Simulation summary

AlGaN₂ (P3m1, No. 156), -1% (0001) biaxial strain by r2SCAN meta-GGA → calculated E_gap 3.43 eV
cesium hexafluorobismuthate (R3̄, No. 148), +1.8% shear deformation between [11̄00] and [0001] by GGA-PBE → average nearest-neighbor distance ⟨dNN⟩ 2.184 angstrom, shortest center-to-vertex distance in the Cs coordination polyhedron 3.185 angstrom, maximum first-shell bond length around cesium 3.448 angstrom
Al₃In₅P₇As (Cm, No. 8), -1.5% (001) biaxial strain by PET-OMAD-S (machine-learned potential) → E_strain 2.973 meV per atom, average in-plane normal stress (+ tensile, − compressive) -1.394 GPa
Al₂AsSb (P3m1, No. 156) by r2SCAN meta-GGA (remark: without LO-TO splitting) → highest Γ-point phonon frequency 365 cm^-1
Ga₂NP (P4̄m2, No. 115), -3.6% strain along the [100] axis, no transverse cell relaxation by GGA-PBE (remark: without LO-TO splitting) → highest Γ-point phonon frequency 504 cm^-1
hcp Co (P63/mmc) by GGA-PBE → total magnetic moment per atom 1.62 μB/atom; vs expt.: saturation moment per atom 1.7 μB (0 K)
Li2Ta4O11 (R-3c) by GGA-PBEsol → effective mass of electrons 1.34 mₑ
Zn₅MgO₆ (Cm, No. 8) by BLYP → enthalpy of formation -1.83 eV per atom
B2 nickel monoaluminide by DFT-LDA → mean density of states in a window of roughly ±0.2 eV centred on EF 0.395 states/eV per atom, average band velocity magnitude at EF 7.601 10⁵ m/s, isotropic shear modulus μ (Hill approximation) 84.50 GPa, aggregate Young's modulus Y (VRH) 219.4 GPa, single-crystal elastic constant C11 236.9 GPa, single-crystal elastic constant C12 153.3 GPa; vs expt.: shear modulus 70 GPa (single crystal, aggregate average of measured single-crystal constants), Young's modulus 206 GPa (B2), C11 199 GPa, C12 135.4 GPa (single crystal)
AlGaSc₂O₆ (P6̄m2, No. 187), -3% equibiaxial strain in (0001), other strain components zero by HSE06 hybrid DFT → calculated minimum direct band gap 5.801 eV
titanium dioxide (P4₂/mnm, No. 136), same cell size and shape as SnO₂ by PET-OMAD-S+D3(BJ) (machine-learned potential) → bulk modulus B 99 GPa; vs expt.: unstrained TiO2 (rutile, P42/mnm): bulk modulus 210.6 GPa (298 K, Reuss value from single-crystal elastic constants)
cadmium sulfide (F4̄3m, No. 216), same cell size and shape as CdSe by PW91 → isotropic shear modulus μ (Hill approximation) 18.50 GPa, aggregate Young's modulus Y (VRH) 45.67 GPa, single-crystal elastic constant C11 45.31 GPa, single-crystal elastic constant C12 20.32 GPa, single-crystal elastic constant C44 24.07 GPa; vs expt.: unstrained CdS (P63mc): shear modulus 15 GPa; unstrained CdS (hexagonal, P63mc): Young's modulus 42 GPa (293 K, polycrystal average from single-crystal data)
Al₂Ga₂InSb₅ (Imm2, No. 44) by TPSS (remark: doubtful: it includes the strain energy of another functional's geometry) → enthalpy of formation -0.11 eV per atom
ReSnS₂Se₂ (P3m1, No. 156) by PBE+D3(BJ) → DOS at the Fermi level 0.481 states/eV per atom
selenium (P3₁21, No. 152), -1% uniaxial deformation along [0001] by PBE+D3 → E_strain 0.503 meV per atom, uniaxial stress σ (positive in tension) -0.641 GPa
Sc2YN3 (I4/mmm), +1.6% biaxial strain in the (001) plane by GGA-PBEsol → calculated E_gap 0.00 eV
WMoSTe2Se (Pmn21), +3.6% biaxial strain in the (010) plane by PBE+D3(BJ) → length of lattice vector a 3.468 angstrom, cell parameter along the b axis 13.09 angstrom, unit cell dimension c 5.955 angstrom, mass per unit volume 7.935 g cm⁻³, average nearest-neighbor distance ⟨dNN⟩ 2.569 angstrom, shortest center-to-vertex distance in the Mo coordination polyhedron 2.434 angstrom
NiNa₃P₂O₈ (C2/c, No. 15) by PBE+U → enthalpy of formation -2.34 eV per atom
MoVN₂ (P6̄m2, No. 187), +1% (0001) biaxial strain by r2SCAN meta-GGA → mean density of states in a window of roughly ±0.2 eV centred on EF 0.561 states/eV per atom, E_strain 3.796 meV per atom, average in-plane normal stress (+ tensile, − compressive) 6.542 GPa
MnThSe₃ (Cmcm, No. 63) by HSE06 hybrid DFT (remark: not the ground state) → total magnetic moment per atom 1.00 μB/atom
RuCo5 (C2/m) by LDA (VWN) → total magnetic moment per atom 1.10 μB/atom
Cd₄Ag₅Mg (P4/mmm, No. 123) by TPSS → mean density of states in a window of roughly ±0.2 eV centred on EF 0.253 states/eV per atom
beta-LiAl (Fd-3m), +1% biaxial strain in the (111) plane by r2SCAN meta-GGA → atomic volume 16.3 Å³ per atom
GeSiN2O (P21), -2.4% biaxial strain in the (001) plane by GGA-PBE → reciprocal of the direction-averaged inverse hole effective mass 1.756 mₑ, E_strain 11.58 meV per atom, average in-plane normal stress (+ tensile, − compressive) -5.909 GPa
anti-Ruddlesden-Popper Ca₄Sb₂O, -2% (001) biaxial strain by r2SCAN meta-GGA (remark: without LO-TO splitting) → highest Γ-point phonon frequency 396 cm^-1
rock-salt InSe (Fm-3m) by PET-MAD-S 1.6 (machine-learned potential) → isotropic shear modulus μ (Hill approximation) 21.88 GPa, aggregate Young's modulus Y (VRH) 57.57 GPa, single-crystal elastic constant C11 86.74 GPa, single-crystal elastic constant C12 34.55 GPa, single-crystal elastic constant C44 19.45 GPa
TiSi2O6 (C2), -3% biaxial strain in the (001) plane, other dimensions held by GGA-PBE → reciprocal of the direction-averaged inverse hole effective mass 2.750 mₑ, E_strain 6.278 meV per atom, average in-plane normal stress (+ tensile, − compressive) -2.023 GPa
MnCoPtNi (Pmmm) by vdW-DF2 → total magnetic moment per atom 1.57 μB/atom
IrLaP (I4₁md, No. 109) by rev-vdW-DF2 → lowest optical-branch frequency at the BZ center (negative for an imaginary mode) 84.16 cm^-1
K2NiF4-type ZrSr₂O₄, pressurized to 12 GPa by GGA-PBEsol (remark: doubtful) → effective mass of electrons 0.49 mₑ
Hg₅CdS₆ (Pm, No. 6) by GGA-PBE → atomic volume 26.7 Å³ per atom
V₂PrLaO₆ (P4/mmm, No. 123) by GGA-PBE → length of lattice vector a 3.884 angstrom, unit cell dimension c 7.747 angstrom, mass per unit volume 6.787 g cm⁻³, average nearest-neighbor distance ⟨dNN⟩ 2.098 angstrom